CsAgBr₂ (P4/mmm) by TASK -> calculated band-gap energy 3.15 eV
LuAlB₂O₆ (R-3) by DD-RSH-CAM -> calculated band-gap energy 10.04 eV
CoAsS (Pmn21) by optB88-vdW -> calculated band-gap energy 0.00 eV; vs measured: CoAsS (cobaltite, Pca21): band gap 0.6 eV (298 K)
Cd₂HgS₂Se (P1) by HISS+SOC -> calculated band-gap energy 1.59 eV
SiAsS (P-1) by rVV10 -> calculated band-gap energy 1.05 eV
N2O (Pnma), at 4 GPa by evGW0@PBEsol -> calculated band-gap energy 10.34 eV
TaTiMn₄ (F-43m) by PBEsol -> calculated band-gap energy 0.00 eV
chalcopyrite CuBS₂ by vdW-DF2 -> calculated band-gap energy 2.05 eV; vs measured: band gap 3.61 eV (powder, UV-Vis diffuse reflectance)
Au2HgSiTe4 (I-42m) by HSE06 -> calculated band-gap energy 0.00 eV
H₄PbNCl₃ (R3), +2.25% shear strain between [1-100] and [0001] by HSE06 -> calculated band-gap energy 3.50 eV
BaAg₂Sn₂ (I4/mmm), -0.75% biaxial strain in the (100) plane by HSE06 -> calculated band-gap energy 0.00 eV
Hf₂PtSe₃STe₂ (Cm), +3% biaxial strain in the (001) plane by r2SCAN+rVV10 -> calculated band-gap energy 0.40 eV
C40 tantalum digermanide, +1.5% shear strain between [0001] and [1-100] by HSEsol -> calculated band-gap energy 0.00 eV; vs measured: unstrained TaGe2 (C40, P6222): band gap 0 eV (a metal, no gap)
Ti2ZnAl3 (P63/mmc), on the lattice of Sc2ZnAl3 by HSE06 -> calculated band-gap energy 0.00 eV
In4AlAs2Bi3 (Imm2) by PBEsol -> calculated band-gap energy 0.00 eV
WC-type MoN (P-6m2), +2.25% shear strain between [1-100] and [11-20] by GW (G0W0@PBEsol) -> calculated band-gap energy 0.00 eV; vs measured: unstrained MoN (hexagonal, ordered, P63mc): band gap 0 eV (a metal, no gap)